First-principles data

Calculations on A15 PtCr3 (initialized in the P42/mmc phase) with SevenNet-l3i5 (machine-learned potential) yield an E_form of -0.1 eV/atom.
With PET-OMAD-S (machine-learned potential), we obtain for InAlSb2 (R3m) an E_form of -0.1 eV/atom.
With DFT (PBE), we obtain for HfSiO4 (I-4m2) (remark: doubtful: it includes the strain energy of another functional's geometry) an E_form of -2.9 eV/atom. As measured, HfSiO4 (hafnon (zircon structure), I41/amd) has a formation enthalpy of -2050.6 kJ/mol (298 K, drop solution calorimetry).
Calculations on GeSe2 (P-3m1) with rev-vdW-DF2 yield an E_form of -0.1 eV/atom. Experimentally, GeSe2 (phase not stated) has a formation enthalpy of -90 kJ/mol, or -0.311 eV/atom (298 K).
With DFT-LDA, we obtain for HfO2 (C2/m) an E_form of -3.9 eV/atom. When HfO2 (phase not stated) is measured, the formation enthalpy is -1118 kJ/mol (298 K).
With rVV10, we obtain for ReWS4 (P-6m2) an E_form of -0.6 eV/atom.
With SevenNet-0 (machine-learned potential), we obtain for Ti5Cr2N7 (C2/m) (C2/m order with 33% unlike pairs) an E_form of -1.4 eV/atom.
With MACE-MPA-0 (machine-learned potential), we obtain for ScB3N4 (Pmm2) (remark: doubtful: it includes the strain energy of another functional's geometry) an E_form of -0.6 eV/atom.
With DFT-LDA, we obtain for NbNa3S4 (P-43m) (remark: doubtful: it includes the strain energy of another functional's geometry) an E_form of -1.1 eV/atom.
With DFT (PBE), we obtain for Ta3WO8 (Cmmm) an E_form of -2.4 eV/atom.
With optB88-vdW, we obtain for 1T-HfSe2 an E_form of -1.4 eV/atom.
Calculations on Ni6PtCo (P4/mmm) with DFT (r2SCAN) (remark: doubtful: it includes the strain energy of another functional's geometry) yield an E_form of 0.0 eV/atom.
Calculations on Al2InSc3N6 (C2) with PET-OMat-S (machine-learned potential) yield an E_form of -1.3 eV/atom.
With PET-OMat-S (machine-learned potential), we obtain for L10 NiFe (P4/mmm) an E_form of -0.1 eV/atom.
With DFT (PBE), we obtain for ZrGeO4 (I-4m2) an E_form of -2.4 eV/atom.
With DFT-LDA, we obtain for ordered CuInS0.5Se1.5 (C2) an E_form of -0.5 eV/atom.
Calculations on ordered Sn0.5Ge1.5SiN4 (Pm) with DFT-LDA yield an E_form of -0.6 eV/atom.
With PW91, we obtain for GeTe (P63/mmc) an E_form of 0.0 eV/atom. Measurements on GeTe (R3m) find a formation enthalpy of -0.174 eV/atom.
Calculations on Zn3Al2Ge3N8 (Cmm2) with DFT (PBEsol) yield an E_form of -0.4 eV/atom.
Calculations on TaVCN (P3m1) with RPBE (remark: doubtful: it includes the strain energy of another functional's geometry) yield an E_form of -0.5 eV/atom.
With DFT (PBE), we obtain for Hg6S5Se (P3m1) (remark: doubtful: it includes the strain energy of another functional's geometry) an E_form of -0.2 eV/atom.
Calculations on Mo2WHfN4 (P2/m) with vdW-DF-cx (remark: doubtful: it includes the strain energy of another functional's geometry) yield an E_form of -1.1 eV/atom.
With MS2, we obtain for wurtzite GaSb (P63mc) an E_form of -0.1 eV/atom. In experiments on GaSb (zincblende, F-43m), the formation enthalpy is -44 kJ/mol (298 K).
Calculations on Sn2Si2CGe3 (Pm) with DFT (PBEsol) yield an E_form of 0.2 eV/atom.
With DFT (PBE), we obtain for double perovskite TaLa2LiO6 (remark: doubtful: it includes the strain energy of another functional's geometry) an E_form of -3.1 eV/atom.
With PET-OMat-S (machine-learned potential), we obtain for TiNbHfN3 (Imm2) an E_form of -1.5 eV/atom.
Calculations on ZrTa2C3 (C2/m) with DFT (PBE) yield an E_form of -0.8 eV/atom.
Calculations on CrCoTl2F7 (Imma) with PBE+U yield an E_form of -2.5 eV/atom.
Calculations on Al2Zr5C3 (R-3m) with DFT (PBEsol) yield an E_form of -0.8 eV/atom.
With DFT (r2SCAN), we obtain for Ba3PBi (P-6m2) an E_form of -1.0 eV/atom.
With rev-vdW-DF2, we obtain for AlCuSe2 (Amm2) an E_form of -0.4 eV/atom.
Calculations on alpha-cristobalite SiO2 (P41212) with DFT-LDA yield an E_form of -3.0 eV/atom. When it is measured, the formation enthalpy is -908.3 kJ/mol (298 K).